{"compound": "Ni3B", "space_group": "Cmcm", "system": "(1 0 0)-oriented surface, film thickness 6.8 Å", "method": "LDA", "remark": "doubtful: it includes the strain energy of another functional's geometry", "E_surf [J/m2]": 3.21}
{"compound": "perovskite YTiO3", "space_group": "Pnma", "method": "HISS", "remark": "doubtful", "calculated largest E_g near the Fermi energy [eV]": 3.497, "experiment": "band gap = 1.0 eV (orthorhombic perovskite, Mott gap)"}
{"compound": "PtPd8Sn2", "system": "(001)-cut slab, with a thickness of about 12 Å, orientation given in the ordered crystal's own axes", "method": "AM05", "WF [eV]": 4.67}
{"compound": "Li2O", "space_group": "P4_2/mnm", "system": "(1 0 1)-oriented surface, film thickness 10.0 Å", "method": "r2SCAN", "E_surf [J/m2]": 0.92}
{"compound": "Li2MgIrO4", "space_group": "P2/m", "method": "optB88-vdW", "N(E) within ~0.4 eV of E_F [states/eV per atom]": 0.503, "spin polarization near the Fermi level [%]": -5.73, "maximum site-projected spin moment [μB]": 0.110}
{"compound": "RuO2", "space_group": "Pa-3", "system": "Au_Ru defect, substituted fraction x = 1/16", "method": "HSE06", "N(E) within ~0.4 eV of E_F [states/eV per atom]": 0.249}
{"compound": "BaSr4Ca8", "space_group": "C2/m", "system": "(1 0 0)-oriented surface, film thickness 12.6 Å", "method": "MACE-MPA-0 (machine-learned potential)", "E_surf [J/m2]": 0.41}
{"compound": "Sr2Ag3In6", "space_group": "P31m", "system": "H_i⁰ defect, 33-atom supercell", "method": "r2SCAN", "N(E) within ~0.4 eV of E_F [states/eV per atom]": 0.375}
{"compound": "ordered ZnSe0.2Te0.8", "space_group": "I-4m2", "system": "(1 0 0)-oriented surface, film thickness 6.4 Å", "method": "LDA", "remark": "doubtful: it includes the strain energy of another functional's geometry", "E_surf [J/m2]": 0.52}
{"compound": "Be2Zn5S4Se3", "space_group": "R3m", "system": "I_Se defect (site 1 of 3), substituted fraction x = 1/9", "method": "PBEsol", "ΔE_sub [eV]": 2.43}
{"compound": "MgIn2O4", "space_group": "Imma", "system": "Cd substituting for In (6-fold site), 1 in 8", "method": "LDA", "remark": "doubtful: it includes the strain energy of another functional's geometry", "ΔE_sub [eV]": 3.16}
{"compound": "ZnCuAl4O8", "space_group": "F-43m", "method": "r²SCAN+SOC", "N(E) within ~0.4 eV of E_F [states/eV per atom]": 0.222, "maximum site-projected spin moment [μB]": 0.645, "largest orbital moment magnitude on any atom [μB]": 0.152}
{"compound": "MoPd7", "space_group": "I4/mmm", "system": "(1 0 0)-oriented surface, film thickness 9.7 Å", "method": "HSE06", "remark": "doubtful: it includes the strain energy of another functional's geometry", "E_surf [J/m2]": 1.76}
{"compound": "CdZnSnSe4", "space_group": "I-4", "system": "neutral O interstitial, 35-atom cell, from the pure elements", "method": "HSE06", "energy of formation [eV]": -0.06}
{"compound": "LaSF", "space_group": "P4/nmm", "system": "Br_F defect, Br doping level: 12.5%", "method": "HSE06", "calculated largest E_g near the Fermi energy [eV]": 2.018, "calculated energy of the lowest unoccupied state relative to the highest occupied state [eV]": 2.018, "experiment": "undoped LaSF (P4/nmm): band gap = 2.71 eV (powder, diffuse reflectance)"}
{"compound": "MgPtCuIn", "space_group": "F-43m", "system": "Co substituting for Cu, 1 in 8", "method": "PBEsol", "ΔE_sub [eV]": 0.54}